Calculated properties

2H-WSe2 (space group P63/mmc), +2.25% shear strain between [1-100] and [11-20]
functional: r2SCAN+D3(BJ)
remark: without LO-TO splitting
highest Γ-point phonon frequency: 311 1/cm
measured: unstrained WSe2 (P63/mmc): highest zone-centre phonon 310 cm⁻¹ (resonant Raman scattering)

Ge2Pb5C (space group Pmm2, No. 25)
functional: PBEsol
remark: without LO-TO splitting
highest Γ-point phonon frequency: 652 1/cm

Mo3Rh (space group Fm-3m, No. 225)
functional: PET-OMat-S (machine-learned potential)
remark: without LO-TO splitting
highest Γ-point phonon frequency: 173 1/cm

Ca2GaSbO6 (space group C2/m, No. 12)
functional: Hartree-Fock+SOC
remark: without LO-TO splitting
highest Γ-point phonon frequency: 889 1/cm

YLu2F3Br6 (space group C2/m), +0.5% uniaxial strain along [001]
functional: rVV10
remark: without LO-TO splitting
highest Γ-point phonon frequency: 508 1/cm

TiAgCu4 (space group F-43m, No. 216), +3% shear strain between [001] and [110]
functional: r2SCAN
remark: without LO-TO splitting
highest Γ-point phonon frequency: 359 1/cm

InGa2Al3As4Sb2 (space group Cm), +3% uniaxial strain along [100], other dimensions held
functional: PET-OMAD-S (machine-learned potential)
remark: without LO-TO splitting
highest Γ-point phonon frequency: 333 1/cm

NaAgPtBr6 (space group P312, No. 149)
functional: HSE06
remark: without LO-TO splitting
highest Γ-point phonon frequency: 230 1/cm

Sc3GaAlN5 (space group I4mm, No. 107), on the lattice of Sc3InAlN5
functional: PET-MAD-S 1.6 (machine-learned potential)
remark: without LO-TO splitting
highest Γ-point phonon frequency: 730 1/cm

TaCr7 (space group I4/mmm, No. 139)
functional: HSE06
remark: without LO-TO splitting
highest Γ-point phonon frequency: 364 1/cm

Y2Ga (space group I4/mmm, No. 139)
functional: HSE06
remark: without LO-TO splitting
highest Γ-point phonon frequency: 155 1/cm

Mo2GaC MAX phase (space group P63/mmc)
functional: PBEsol
remark: without LO-TO splitting
highest Γ-point phonon frequency: 636 1/cm

Ga3P2Sb (space group Cm)
functional: PBEsol
remark: without LO-TO splitting
highest Γ-point phonon frequency: 361 1/cm
measured: Ga3P2Sb (alloy, F-43m): highest zone-centre phonon 335 cm⁻¹ (film, Raman scattering)

ordered Si0.5Sn0.25Ge0.25 (space group Cc, No. 9), -1% uniaxial strain along [001]
functional: r2SCAN
remark: without LO-TO splitting
highest Γ-point phonon frequency: 490 1/cm

Zn3PdAg (space group C2/c, No. 15), at 2.5 GPa
functional: PBEsol
remark: without LO-TO splitting
highest Γ-point phonon frequency: 223 1/cm

TiCo2Al (space group Fm-3m), on the lattice of TiAg2Al
functional: PBEsol
remark: without LO-TO splitting
highest Γ-point phonon frequency: 193 1/cm